When the (1 1 0) face of rocksalt KCl (Fm-3m) (d_slab = 6.6 Å) is calculated with rSCAN, the ionization energy is 5.98 eV. In the lab, KCl (Fm-3m) shows an ionisation energy of 8.6 eV (slow-electron absorption).
When a two-dimensional crystal of β-GaSe (4-layer) is calculated with HSE06@PBE, the ionization energy is 5.61 eV. Experimentally, GaSe (phase not stated) has an ionisation energy of 5.4 eV.
We ran PBEsol on the (11-20) face of GaAlP2 (P3m1) (d_slab = 3.8 Å) and found that its ionization energy is 5.90 eV.
When a two-dimensional crystal of SnGeSe2 (Pmc21) (2-layer) is calculated with HSEsol (remark: doubtful), the ionization energy is 5.26 eV.
We ran SCAN on the (10-10) face of Al6As5P (P31m) (d_slab = 12.0 Å) and found that its ionization energy is 5.71 eV.
We ran PBEsol on the (0 0 1) face of cubic Na3PS4 (d_slab = 13.8 Å) and found that its ionization energy is 5.74 eV.
We ran PBEsol on the (110) surface of Si3C2Ge (C2221) (13.6 Å film) and found that its ionization energy is 4.77 eV.
We ran PBEsol on the (11-20) face of InGaNAs (P3m1) (d_slab = 5.6 Å) and found that its ionization energy is 5.15 eV.